Calculated properties

r2SCAN+D3(BJ) predicts that BiSb3Se3Te3 (space group #160) (at 4.5 gigapascals) has a unit-cell parameter a of 4.088 Å, a lattice constant c of 57.02 Å, a volumetric mass density of 7.206 g cm⁻³, an average nearest-neighbour interatomic distance of 2.912 Å, a minimum first-shell coordination distance d_min of Se of 2.784 Å and a maximum first-shell bond length around selenium of 3.023 Å.
DFT (PBE) gives ordered Cd0.2Zn0.8Se (space group #119) a unit-cell parameter a of 4.112 Å, a lattice constant c of 29.29 Å, a volumetric mass density of 5.157 g cm⁻³ and an average nearest-neighbour interatomic distance of 2.508 Å.
DFT (PBEsol) predicts that Ba2MnVSb4 (space group #119) (under biaxial strain of +3% in the (001) plane) (remark: not the ground state) has a unit-cell parameter a of 4.476 Å, a lattice constant c of 23.41 Å, a volumetric mass density of 6.142 g cm⁻³, an average nearest-neighbour interatomic distance of 2.998 Å, a minimum first-shell coordination distance d_min of Ba of 3.496 Å and a maximum first-shell bond length around barium of 3.600 Å.
DFT (PBEsol) gives PdIr (space group #166) (under biaxial strain of +2.4% in the (0001) plane) a unit-cell parameter a of 2.790 Å, a lattice constant c of 26.20 Å, a volumetric mass density of 16.84 g cm⁻³, an average nearest-neighbour interatomic distance of 2.688 Å, a minimum first-shell coordination distance d_min of Pd of 2.725 Å and a maximum first-shell bond length around palladium of 2.790 Å.
DFT (r2SCAN) predicts that CsScI4 (space group #65) has a unit-cell parameter a of 11.71 Å, a cell length b of 11.78 Å, a lattice constant c of 4.417 Å, a volumetric mass density of 3.735 g cm⁻³ and an average nearest-neighbour interatomic distance of 3.026 Å.
DFT (PBE) predicts that ZnGeN2 (space group #160) has a unit-cell parameter a of 3.224 Å, a lattice constant c of 15.97 Å, a volumetric mass density of 5.753 g cm⁻³, an average nearest-neighbour interatomic distance of 1.892 Å, a minimum first-shell coordination distance d_min of Zn of 1.984 Å and a maximum first-shell bond length around zinc of 2.120 Å.
rVV10 predicts that α-SnO (under biaxial strain of +1% in the (001) plane) has a unit-cell parameter a of 3.929 Å, a lattice constant c of 4.898 Å, a volumetric mass density of 5.916 g cm⁻³, an average nearest-neighbour interatomic distance of 2.277 Å, a minimum first-shell coordination distance d_min of O of 2.277 Å and a maximum first-shell bond length around oxygen of 2.277 Å. Experimentally, unstrained SnO (P4/nmm) has a density of 6.45 g/cm³ (given as specific gravity). Experimentally, unstrained SnO (romarchite, P4/nmm) has a = 3.79, c = 4.83 Å.
DFT (PBEsol) predicts that TiVO4 (space group P-421m) (-2% uniaxial strain along [001]) has a unit-cell parameter a of 4.587 Å, a lattice constant c of 5.648 Å, a volumetric mass density of 4.550 g cm⁻³, an average nearest-neighbour interatomic distance of 1.887 Å, a minimum first-shell coordination distance d_min of V of 1.866 Å and a maximum first-shell bond length around vanadium of 1.941 Å.
DFT (r2SCAN) predicts that NbMoCu6 (space group #187) (at 2 gigapascals) has a unit-cell parameter a of 5.359 Å, a lattice constant c of 4.128 Å, a volumetric mass density of 9.221 g cm⁻³, an average nearest-neighbour interatomic distance of 2.563 Å, a minimum first-shell coordination distance d_min of Nb of 2.627 Å and a maximum first-shell bond length around niobium of 2.680 Å.
DFT (PBEsol) gives CSi3 (space group #115) a unit-cell parameter a of 3.410 Å, a lattice constant c of 5.011 Å, a volumetric mass density of 2.742 g cm⁻³ and an average nearest-neighbour interatomic distance of 2.052 Å.
PBE+D3(BJ) predicts that BiSbSe2Te (space group R3m) has a unit-cell parameter a of 4.171 Å, a lattice constant c of 28.76 Å, a volumetric mass density of 7.086 g cm⁻³ and an average nearest-neighbour interatomic distance of 2.907 Å. Measurements on BiSbSe2Te (R3m) find a = 4.16, c = 29.41 Å (powder XRD of crushed crystals).
PBE+D3(BJ) predicts that ordered MoS0.75Te1.25 (space group #6) (under biaxial strain of +3% in the (001) plane) has a unit-cell parameter a of 6.263 Å, a cell length b of 3.437 Å, a lattice constant c of 12.44 Å, a volumetric mass density of 6.938 g cm⁻³, an average nearest-neighbour interatomic distance of 2.572 Å and a minimum first-shell coordination distance d_min of Te of 2.695 Å.
DFT (PBE) gives cubic La2O3 (space group Ia-3) a unit-cell parameter a of 11.42 Å, a volumetric mass density of 5.814 g cm⁻³, an average nearest-neighbour interatomic distance of 2.430 Å and a minimum nearest-neighbour distance for La of 2.427 Å. When it is measured, a = 11.37 Å (cubic C-type (bixbyite)) and the density is 5.898 g/cm³ (cubic).
DFT (PBEsol) predicts that SrSc2HfO6 (space group Imm2) (-1.5% biaxial strain in the (001) plane) has a unit-cell parameter a of 5.667 Å, a cell length b of 7.813 Å, a lattice constant c of 5.537 Å, a volumetric mass density of 6.123 g cm⁻³, an average nearest-neighbour interatomic distance of 2.055 Å and a minimum first-shell coordination distance d_min of Hf of 2.025 Å.
DFT (PBEsol) gives AuLaSSe (space group #38) (at 1 gigapascals) a unit-cell parameter a of 3.925 Å, a cell length b of 3.888 Å, a lattice constant c of 11.67 Å, a volumetric mass density of 8.338 g cm⁻³, an average nearest-neighbour interatomic distance of 2.691 Å and a mean distance between the lanthanum site and the 8 closest atoms of 3.010 Å.
DFT (r2SCAN) predicts that Cs2Se (space group #43) has a unit-cell parameter a of 10.78 Å, a cell length b of 19.54 Å, a lattice constant c of 5.511 Å, a volumetric mass density of 3.947 g cm⁻³, an average nearest-neighbour interatomic distance of 3.530 Å and a minimum nearest-neighbour distance for Cs of 3.530 Å. As measured, Cs2Se (phase not stated) has a density of 4.39 g/cm³ (pycnometric).
PBE+D3(BJ) gives ordered In0.5Ga0.5S (space group #160) (under biaxial strain of +2% in the (0001) plane) a unit-cell parameter a of 3.797 Å, a lattice constant c of 23.31 Å, a volumetric mass density of 4.255 g cm⁻³, an average nearest-neighbour interatomic distance of 2.461 Å, a minimum first-shell coordination distance d_min of Ga of 2.407 Å and a maximum first-shell bond length around gallium of 2.629 Å.
DFT (PBEsol) gives SnGe6Si3 (space group Cm) a unit-cell parameter a of 13.31 Å, a cell length b of 4.013 Å, a lattice constant c of 9.850 Å, a volumetric mass density of 4.633 g cm⁻³, an average nearest-neighbour interatomic distance of 2.424 Å and a conventional unit cell angle β of 119.5 °.
DFT (PBEsol) predicts that MgInAlO4 (space group #160) has a unit-cell parameter a of 3.285 Å, a lattice constant c of 25.17 Å, a volumetric mass density of 4.873 g cm⁻³, an average nearest-neighbour interatomic distance of 1.944 Å, a minimum first-shell coordination distance d_min of Al of 1.858 Å and a maximum first-shell bond length around aluminum of 1.897 Å.
DFT (PBE) predicts that Al2NP (space group #156) (under biaxial strain of -0.75% in the (0001) plane) has a unit-cell parameter a of 3.467 Å, a lattice constant c of 5.820 Å, a volumetric mass density of 2.712 g cm⁻³, an average nearest-neighbour interatomic distance of 2.037 Å, a minimum first-shell coordination distance d_min of N of 1.915 Å and a maximum first-shell bond length around nitrogen of 2.062 Å.
DFT (PBE) predicts that CoCu (space group #166) has a unit-cell parameter a of 2.496 Å, a lattice constant c of 12.72 Å, a volumetric mass density of 8.889 g cm⁻³ and an average nearest-neighbour interatomic distance of 2.496 Å.
DFT (PBE) gives ordered Ge0.25Si0.75 (space group #156) (under biaxial strain of +2.4% in the (0001) plane) a unit-cell parameter a of 3.990 Å, a lattice constant c of 19.20 Å, a volumetric mass density of 2.952 g cm⁻³, an average nearest-neighbour interatomic distance of 2.407 Å, a minimum first-shell coordination distance d_min of Si of 2.387 Å and a maximum first-shell bond length around silicon of 2.441 Å.
DFT (r2SCAN) gives ordered TiTa0.5Nb0.5Ru2 (space group #123) (uniaxial strain ε = +2% along [110]) a unit-cell parameter a of 4.435 Å, a lattice constant c of 6.190 Å, a volumetric mass density of 10.56 g cm⁻³, an average nearest-neighbour interatomic distance of 2.701 Å, a minimum first-shell coordination distance d_min of Ti of 2.699 Å and a maximum first-shell bond length around titanium of 2.709 Å.
rev-vdW-DF2 gives WPCl (space group #187) (at 1 gigapascals) a unit-cell parameter a of 3.021 Å, a lattice constant c of 13.04 Å, a volumetric mass density of 8.065 g cm⁻³ and an average nearest-neighbour interatomic distance of 2.510 Å.
DFT (r2SCAN) gives CoNi4Si10 (space group #87) a unit-cell parameter a of 8.453 Å, a lattice constant c of 5.358 Å, a volumetric mass density of 4.984 g cm⁻³, an average nearest-neighbour interatomic distance of 2.306 Å, a minimum first-shell coordination distance d_min of Si of 2.303 Å and a maximum first-shell bond length around silicon of 2.325 Å.
DFT (r2SCAN) predicts that ordered In0.6Al0.4As (space group #8) (under biaxial strain of +0.75% in the (001) plane) has a unit-cell parameter a of 13.99 Å, a cell length b of 4.221 Å, a lattice constant c of 10.27 Å, a volumetric mass density of 4.887 g cm⁻³, an average nearest-neighbour interatomic distance of 2.534 Å and a minimum first-shell coordination distance d_min of In of 2.622 Å.
DFT (PBEsol) predicts that ordered ZnS0.6Se0.4 (space group #8) has a unit-cell parameter a of 12.82 Å, a cell length b of 3.865 Å, a lattice constant c of 9.467 Å, a volumetric mass density of 4.728 g cm⁻³, an average nearest-neighbour interatomic distance of 2.341 Å and a conventional unit cell angle β of 119.5 °.
DFT (r2SCAN) gives Re3B (space group #63) (at 10 gigapascals) a unit-cell parameter a of 2.875 Å, a cell length b of 9.282 Å, a lattice constant c of 7.227 Å, a volumetric mass density of 19.61 g cm⁻³, an average nearest-neighbour interatomic distance of 2.213 Å and a minimum first-shell coordination distance d_min of Re of 2.199 Å. As measured, Re3B (Cmcm) has a = 2.89, b = 9.313, c = 7.258 Å (diffraction, on the paper's own axes). As measured, Re3B (Cmcm) at ambient pressure has a density of 19.4 g/cm³.
DFT (PBE) gives Sc2TiGeO7 (space group #36) a unit-cell parameter a of 3.631 Å, a cell length b of 25.43 Å, a lattice constant c of 5.361 Å, a volumetric mass density of 4.327 g cm⁻³ and an average nearest-neighbour interatomic distance of 1.911 Å.
DFT (PBEsol) gives CdZnTiSe4 (space group #82) (under biaxial strain of +3% in the (001) plane) a unit-cell parameter a of 5.735 Å, a lattice constant c of 10.95 Å, a volumetric mass density of 4.994 g cm⁻³, an average nearest-neighbour interatomic distance of 2.450 Å, a minimum first-shell coordination distance d_min of Se of 2.406 Å and a maximum first-shell bond length around selenium of 2.640 Å.
DFT (r2SCAN) predicts that In2GaP2Bi (space group #156) (under biaxial strain of -1% in the (0001) plane) has a unit-cell parameter a of 4.232 Å, a lattice constant c of 10.52 Å, a volumetric mass density of 5.802 g cm⁻³, an average nearest-neighbour interatomic distance of 2.513 Å, a minimum first-shell coordination distance d_min of In of 2.566 Å and a maximum first-shell bond length around indium of 2.902 Å.
DFT (PBE) predicts that NbC (space group #216) (uniaxial strain ε = -0.75% along [111]) has a unit-cell parameter a of 4.826 Å, a volumetric mass density of 6.202 g cm⁻³, an average nearest-neighbour interatomic distance of 2.086 Å, a minimum first-shell coordination distance d_min of C of 2.086 Å, a maximum first-shell bond length around carbon of 2.091 Å and an avg. transverse strain ε_T of 0.257 %. Experimentally, unstrained NbC (face-centred cubic, Fm-3m) has a density of 7.8 g/cm³.